{"compound": "arsenopyrite-type AsFeSe", "method": "r2SCAN+rVV10", "computed bandgap energy [eV]": 0.6, "measured": "band gap 0.6 eV (Arrhenius slope of resistivity)"}
{"compound": "barium rhodium silicide BaRh12Si6", "space_group": "R-3m", "system": "(10-11)-oriented surface", "method": "RPBE", "Ead of H using RPBE [eV]": -0.37, "RPBE Ead(CO) [eV]": -1.838, "E_ads(H) − E_ads(CO) (RPBE) [eV]": 1.47}
{"compound": "lanthanum rhodium gallium germanide LaRh6GaGe3", "space_group": "P-6m2", "method": "r2SCAN", "computed bandgap energy [eV]": 0.0}
{"compound": "magnesium aluminum arsenide MgAl2As2", "space_group": "R-3m", "system": "(10-14)-oriented surface", "method": "r2SCAN", "specific surface energy [J m⁻²]": 0.6}
{"compound": "yttrium zirconium nitride Y3Zr2N4", "space_group": "P-3m1", "method": "r2SCAN+rVV10", "surface energy γ of the lowest-energy face in its most stable termination [J m⁻²]": 1.32, "electron work function for the energetically most favorable surface orientation and termination [eV]": 3.62}
{"compound": "thulium bismuth telluride TmBiTe3", "space_group": "P21/m", "method": "r2SCAN+D4", "remark": "4f levels left out", "computed band gap of the free-standing monolayer [eV]": 1.52}
{"compound": "copper scandium sulfide CuScS2", "space_group": "P3m1", "method": "HSE06", "computed bandgap energy [eV]": 2.0, "measured": "band gap 2.05 eV (powder, diffuse reflection spectroscopy)"}
{"compound": "gold indium molybdenum selenide Au3In20MoSe32", "space_group": "Cm", "method": "r2SCAN+rVV10", "bulk modulus B0 [GPa]": 34}